* FePt (Imm2), +5.4% shear strain between [100] and [010]: DFT-PBEsol density of states within about 0.2 eV of the Fermi level 0.834 states/eV per atom, spin polarisation near the Fermi level -37.37 %, largest spin moment on one atom 2.974 μB, energy relative to the unstrained cell 18.29 meV/atom, shear stress 7.920 GPa; vs measured: unstrained FePt (CuAuI type, P4/mmm): ordered moment = 2.8 μB (for Fe, 300 K, atomically ordered)
* CaMgMn2Bi4 (Pmm2, no. 25), at 4 GPa: DFT (LDA) (remark: doubtful: the cell isn't fully relaxed) density of states within about 0.2 eV of the Fermi level 0.451 states/eV per atom, largest spin moment on one atom 3.862 μB
* cobalt monosilicide (Pm-3m, no. 221), on the lattice of OsSi: DFT-PBEsol density of states within about 0.2 eV of the Fermi level 0.727 states/eV per atom, spin polarisation near the Fermi level -48.67 %, largest spin moment on one atom 0.821 μB
* Ti2W5 (Fmmm, no. 69), -1% uniaxial strain along [100]: RPBE density of states within about 0.2 eV of the Fermi level 0.826 states/eV per atom
* TiTa2C3 (P-3m1, no. 164), on the lattice of HfTa2C3: DFT-PBE density of states within about 0.2 eV of the Fermi level 0.338 states/eV per atom
* SrPb3 (Pm-3m, no. 221): LAK (remark: doubtful) density of states within about 0.2 eV of the Fermi level 0.484 states/eV per atom, mean Fermi velocity 4.749 10⁵ m/s
* TiWN (P3m1, no. 156): DFT-PBEsol density of states within about 0.2 eV of the Fermi level 0.402 states/eV per atom, mean Fermi velocity 5.431 10⁵ m/s, shear modulus (Hill average) 143.7 GPa, Young's modulus (Hill average) 366.9 GPa, elastic constant C11 489.9 GPa, elastic constant C12 128.2 GPa
* niobium disulfide, two-dimensional crystal: GFN1-xTB (tight binding) density of states within about 0.2 eV of the Fermi level 1.168 states/eV per atom
* rock-salt ZrN (Fm-3m): DFT (LDA) density of states within about 0.2 eV of the Fermi level 0.317 states/eV per atom, mean Fermi velocity 10.59 10⁵ m/s, shear modulus (Hill average) 165.1 GPa, Young's modulus (Hill average) 414.9 GPa, elastic constant C11 618.1 GPa, elastic constant C12 117.6 GPa; vs measured: shear modulus = 159 GPa (NaCl type), Young's modulus = 510 GPa (fcc), C11 = 471 GPa (295 K, neutron scattering), C12 = 88 GPa (rock salt)
* A15 Cr3Ir, -0.8% uniaxial strain along [110]: DFT-PBEsol density of states within about 0.2 eV of the Fermi level 1.475 states/eV per atom, energy relative to the unstrained cell 0.733 meV/atom, uniaxial stress, positive in tension -2.356 GPa
* AuAgSn2 (P-3m1, no. 164): DFT-PBEsol density of states within about 0.2 eV of the Fermi level 0.387 states/eV per atom, mean Fermi velocity 9.993 10⁵ m/s
* full-Heusler Co2MnSi: WC (remark: doubtful) density of states within about 0.2 eV of the Fermi level 0.289 states/eV per atom, spin polarisation near the Fermi level 97.33 %
* In3GaSbBi3 (Pmm2, no. 25), -0.5% uniaxial strain along [100]: vdW-DF-C09 (remark: doubtful) density of states within about 0.2 eV of the Fermi level 0.308 states/eV per atom
* WVO4 (Cmmm, no. 65): DFT-PBE density of states within about 0.2 eV of the Fermi level 0.443 states/eV per atom, spin polarisation near the Fermi level 58.92 %, largest spin moment on one atom 1.676 μB
* YRe2SiC (Cmcm, no. 63), -1.5% uniaxial strain along [100]: DFT-PBE density of states within about 0.2 eV of the Fermi level 0.454 states/eV per atom
* NbWCo4 (F-43m, no. 216), -1.5% uniaxial strain along [001]: DFT-PBEsol density of states within about 0.2 eV of the Fermi level 1.708 states/eV per atom, energy relative to the unstrained cell 2.389 meV/atom, uniaxial stress, positive in tension -4.328 GPa
* Ta2CSi (Pmc2_1, no. 26): r2SCAN+SOC density of states within about 0.2 eV of the Fermi level 0.282 states/eV per atom
* Li2Zn (P6/mmm): DFT-PBEsol density of states within about 0.2 eV of the Fermi level 0.385 states/eV per atom, mean Fermi velocity 8.282 10⁵ m/s, shear modulus (Hill average) 19.72 GPa, Young's modulus (Hill average) 49.41 GPa, elastic constant C11 64.93 GPa, elastic constant C12 16.98 GPa
* CoCuInAl (P4mm, no. 99): DFT-r2SCAN density of states within about 0.2 eV of the Fermi level 0.277 states/eV per atom, mean Fermi velocity 7.167 10⁵ m/s, spin polarisation near the Fermi level -13.55 %, largest spin moment on one atom 0.869 μB
* HfTi3 (P4/mmm, no. 123), +6.75% shear strain between [110] and [001]: AM05 density of states within about 0.2 eV of the Fermi level 1.664 states/eV per atom, energy relative to the unstrained cell 15.23 meV/atom, shear stress 3.950 GPa
* Pb2ZrNbO6 (P4/mmm), -1.5% uniaxial strain along [110]: LAK density of states within about 0.2 eV of the Fermi level 0.337 states/eV per atom
* Ba3C (P6_3/mcm, no. 193): PBE+D3(BJ) density of states within about 0.2 eV of the Fermi level 0.899 states/eV per atom
* Cs2IrCl3I3 (R3m): PW91 density of states within about 0.2 eV of the Fermi level 0.803 states/eV per atom, spin polarisation near the Fermi level -80.09 %, largest spin moment on one atom 0.576 μB
* TaNb2C3 (Immm, no. 71), -2.25% uniaxial strain along [001], other dimensions held: DFT-r2SCAN density of states within about 0.2 eV of the Fermi level 0.317 states/eV per atom, energy relative to the unstrained cell 11.33 meV/atom, uniaxial stress, positive in tension -14.70 GPa
* In4P3N (P-43m, no. 215), +0.8% biaxial strain in the (001) plane: DFT-PBE (remark: doubtful) density of states within about 0.2 eV of the Fermi level 0.032 states/eV per atom
* CuSn4 (Ccce): DFT-PBEsol density of states within about 0.2 eV of the Fermi level 0.466 states/eV per atom
* WSiC2 (P6_3mc, no. 186), -3% uniaxial strain along [11-20]: DFT-r2SCAN density of states within about 0.2 eV of the Fermi level 0.340 states/eV per atom
* CeYCo4Si4 (C2/m, no. 12), +2% biaxial strain in the (001) plane: DFT (LDA) (remark: doubtful) density of states within about 0.2 eV of the Fermi level 0.871 states/eV per atom
* TiMoCN (R3m), on the lattice of TiZrCN: revTPSS density of states within about 0.2 eV of the Fermi level 0.455 states/eV per atom, mean Fermi velocity 4.403 10⁵ m/s
* AgC12, two-dimensional crystal: rev-vdW-DF2 density of states within about 0.2 eV of the Fermi level 0.075 states/eV per atom
* Ga4Sb3Bi (P-43m, no. 215): DFT-PBE density of states within about 0.2 eV of the Fermi level 0.024 states/eV per atom
* TaW2 (Fmmm, no. 69), -2.4% uniaxial strain along [001]: DFT-PBE density of states within about 0.2 eV of the Fermi level 0.444 states/eV per atom, mean Fermi velocity 7.726 10⁵ m/s